Computed values

ZrTi5N6 [C2/m], -3% biaxial strain in the (001) plane / DFT-PBE / density of states within about 0.4 eV of the Fermi level: 0.392 states/eV per atom / energy relative to the unstrained cell: 35.49 meV/atom / mean in-plane stress, positive in tension: -19.85 GPa
W2MoCrC4 (tungsten molybdenum chromium carbide) [Pmm2, no. 25], under biaxial strain of -1.5% in the (001) plane, other dimensions fixed / DFT-PBEsol / density of states within about 0.2 eV of the Fermi level: 0.212 states/eV per atom / energy relative to the unstrained cell: 14.14 meV/atom / mean in-plane stress, positive in tension: -15.74 GPa
RuFe5Pt2 [Cmmm], +2.25% shear strain between [100] and [010] / DFT-PBE / net magnetic moment: 1.7 μB/atom
PbCdSnH2 (lead cadmium tin hydride) [P3m1, no. 156] / DFT-PBEsol / density: 7.845 g/cm³ / mean distance to the nearest neighbour: 2.010 Å / lattice constant a: 4.781 Å / lattice constant c: 4.709 Å / mean distance from the Pb site to its 6 nearest neighbours: 2.792 Å
ZrSi3O8 [Fmm2, no. 42] / DFT-PBE (remark: doubtful) / hole mass (harmonic mean over directions): 1.998 m_e
tetragonal perovskite PTO, uniaxial ε_[001] = +3.6%, ε_⊥ = 0 / DFT-HSE06 / computed smallest direct gap: 3.883 eV
CsNaAu2 [P4/mmm] / DFT-PBE / bulk modulus: 17 GPa
InGa3Te4 [P3m1], +1% uniaxial strain along [1-100] / PBE+D3(BJ) (remark: doubtful: the gap is so narrow that the bands may be crossed or inverted) / computed smallest direct gap: 0.155 eV
orthorhombic perovskite barium metaplumbate, uniaxial strain ε = -0.5% along [100] / DFT-r2SCAN / longest distance from O to its first shell of neighbours: 2.178 Å / mean transverse strain: 0.126 %
Si4Ge3C [P-43m, no. 215] / DFT-PBEsol / formation energy: 0.2 eV/atom
cristobalite-like germanium diselenide [I-42d, no. 122], uniaxial strain ε = -2.4% along [100] / PET-OMat-S (machine-learned potential) / volume: 29 Å³/atom
Nb7Co6 [R-3m] / RPBE / density of states within about 0.4 eV of the Fermi level: 1.177 states/eV per atom
Co2Ti2NiCuAl6 [Pmm2, no. 25] / MACE-MPA-0 (machine-learned potential) / volume: 14 Å³/atom
Ge3Si [P3m1, no. 156] / GFN1-xTB (tight binding) / volume: 24 Å³/atom
SnGe2SiO8 [P-1], +1% biaxial strain in the (001) plane / DFT-PBEsol / volume: 10 Å³/atom
HfSnSi2O8 [I-4m2, no. 119] / DFT-r2SCAN / hole mass (harmonic mean over directions): 2.232 m_e
wurtzite aluminum antimonide [P63mc, no. 186] / DFT-PBEsol / computed band gap: 1.0 eV; vs observed: AlSb (F-43m): band gap 1.6 eV
YAu3 [Pm-3m] / DFT (LDA) / formation energy: -0.6 eV/atom
HgCdSeTe [R3m, no. 160], at the lattice parameters of HgZnSeTe / PBE+D3(BJ) / computed band gap: 0.0 eV
MoPtS4 (molybdenum platinum sulfide) [P-3m1, no. 164], uniaxial strain ε = -2% along [0001] / PBE+D3(BJ) / lattice constant a: 3.245 Å / lattice constant c: 22.67 Å / density: 6.736 g/cm³ / mean distance to the nearest neighbour: 2.419 Å / shortest distance from Pt to its first shell of neighbours: 2.407 Å / longest distance from Pt to its first shell of neighbours: 2.442 Å
intermetallic PdAu2In3 [R3m, no. 160] / DFT-PBEsol (remark: doubtful: it includes the strain energy of another functional's geometry) / formation energy: -0.2 eV/atom
Sb2SSeI2, 2D sheet, in-plane ε_xx = ε_yy = -1.5% / PBEsol+D3(BJ) / computed smallest direct gap: 1.738 eV
trigonal magnesium bismuthide / DFT-PBEsol / formation energy: -0.2 eV/atom; vs observed: formation enthalpy -155 kJ/mol (La2O3 type (D5_2), 298 K)
In3SbP2 [I-4m2, no. 119], (110) in-plane biaxial strain of -1.5% / DFT-r2SCAN / volume: 28 Å³/atom